[PBEsol] KCuSe (Cmcm) (remark: without LO-TO splitting): highest-frequency Γ mode without LO–TO splitting = 321 cm^-1
[HSE06] NaO (C2/m, No. 12): volume = 14 Å³ per atom [lab value: NaO (P-62m): volume 12.48 Å³/atom (diffraction)]
[r²SCAN] Rb6OTe2 (Fm-3m, No. 225): ρ_calc = 3.816 g/cm³, average distance from each atom to its closest neighbor = 2.920 angstrom, cell parameter a = 11.09 angstrom, average first-shell bond length around the Rb site = 2.632 angstrom
[PBEsol] Ru2AlCu (R-3m, No. 166) (remark: without LO-TO splitting): highest-frequency Γ mode without LO–TO splitting = 376 cm^-1